DFT results

WMo in Fd-3m by PBEsol (remark: doubtful) → average electron speed at the Fermi level 4.853 10⁵ m/s
intermetallic ScAlIn in F-43m by WC → DOS within ~0.2 eV of EF 0.667 states/eV per atom, average electron speed at the Fermi level 4.230 10⁵ m/s
HfNb2N3 in P-6m2 by BEEF-vdW → DOS within ~0.4 eV of EF 0.298 states/eV per atom
intermetallic Mg3RhCu2 in P4/mmm by PBEsol → heat of formation -0.2 eV/atom
intermetallic PdPt5Fe2 in I4/mmm by PBEsol (remark: not the ground state) → net spin moment 1.1 μ_B/atom
InBN2 in P-4m2 by MS-B86bl → electron band mass 0.15 m0
BaGeF6 (barium fluorogermanate) in R-3 by PBEsol (remark: without LO-TO splitting) → maximum zone-center phonon frequency (no LO-TO splitting) 595 1/cm
hcp zinc metal by SevenNet-0 (machine-learned potential) → volume per atom 15 Å³ per atom [measured: volume = 15.21 Å³/atom (diffraction)]
V6Mo3MnCr2 in Cmmm, +1.2% uniaxial strain along [010] by PBEsol → min. optical phonon freq. at Γ (imag. as negative) 151.3 1/cm
Pb2CaSbBr2Cl in P4/mmm by rev-vdW-DF2 → heat of formation -1.1 eV/atom
Ta5W3 in P4/mmm by r2SCAN → ρ(300 K) 11 μΩ-cm
Ba2PbSnSe3S in Pm, +2% [001] uniaxial strain by HSE06 → calculated lowest direct bandgap 1.802 eV
MgCdZnO3 in P3m1, -1.5% biaxial strain in the (0001) plane by HSE06 → calculated lowest direct bandgap 1.839 eV
W2SnSe5Te in Cm by rVV10 → volume per atom 25 Å³ per atom
VSn2S3Se3 in R3, under biaxial strain of -1.2% in the (0001) plane by r2SCAN+D3(BJ)-ATM+SOC → DOS within ~0.2 eV of EF 0.287 states/eV per atom, strain energy per atom 3.207 meV/atom, direction-averaged in-plane stress σip (positive for tension) -1.844 GPa
Be2ZnCdSe4 in Pm by PBEsol → bulk elastic modulus 66 GPa
LaSc4 in I4/mmm by r2SCAN → heat of formation 0.1 eV/atom
BaSrMgMoO6 in F-43m, at 20 GPa by DD-r2SCANH → calculated band gap Eg 4.3 eV
ordered PbGe0.5Sn0.5 in P3m1 by PBEsol → bulk elastic modulus 38 GPa
ordered Cd0.75Mg0.25Se0.5Te0.5 in P3m1 by PET-OMat-S (machine-learned potential) → volume per atom 33 Å³ per atom
K2Lu4TaNbO12 in Cm by PBEsol → heat of formation -3.1 eV/atom
ScMnPb in P63/mmc by PBEsol+SOC → DOS within ~0.4 eV of EF 0.878 states/eV per atom, largest local magnetic moment (spin contribution) 3.043 Bohr magnetons, maximum absolute local orbital moment 0.046 Bohr magnetons, E_mix (ref. Sc2Pb and Mn2Pb, both P63/mmc) -134.8 meV/atom
CoPdSi (cobalt palladium silicide) in F-43m by PBEsol → ΘD (elastic) 398.9 K
ordered PbS0.25Te0.75 in C2/m by optB88-vdW → heat of formation -0.5 eV/atom
ordered Ge0.25Si0.75O2 in C2/m by r2SCAN → theoretical density 4.827 g cm⁻³, avg. NN distance rNN 1.774 Å, a-axis lattice constant 8.467 Å, b 5.454 Å, cell length c 4.244 Å, interaxial angle β in the conventional cell 90.45 deg
Au2AgAl in C2/m, on the lattice of Au2AgZn by BEEF-vdW → DOS within ~0.2 eV of EF 0.285 states/eV per atom, average electron speed at the Fermi level 10.30 10⁵ m/s, orientationally averaged unscreened plasma frequency 7.317 eV, orientation-averaged ρλ product 10.71 10⁻¹⁶ Ω m²
CrB-type yttrium monosilicide, under biaxial strain of +3% in the (100) plane by HSE06 → DOS within ~0.2 eV of EF 0.443 states/eV per atom, average electron speed at the Fermi level 5.433 10⁵ m/s, strain energy per atom 22.01 meV/atom, direction-averaged in-plane stress σip (positive for tension) 5.082 GPa
ZrSi2C3 in Imm2 by evGW@r2SCAN → calculated band gap Eg 0.8 eV
ordered Mg0.75Zn0.25O in P4/mmm, [100] axis strained by -4.5%, remaining dimensions unchanged by PBEsol → strain energy per atom 22.26 meV/atom, uniaxial normal stress (compression negative) -16.81 GPa
intermetallic Co6ZnGaSn4 in P6/mmm by optB86b-vdW → DOS within ~0.4 eV of EF 1.049 states/eV per atom, spin polarization P close to the Fermi level -45.58 %, largest local magnetic moment (spin contribution) 0.698 Bohr magnetons
MgZnSiO4 in Imma by r2SCAN → heat of formation -2.6 eV/atom
Ba2InO3Br in P4/nmm, under biaxial strain of +1% in the (001) plane by r2SCAN → perpendicular strain ε⊥ along the (001) normal -1.068 %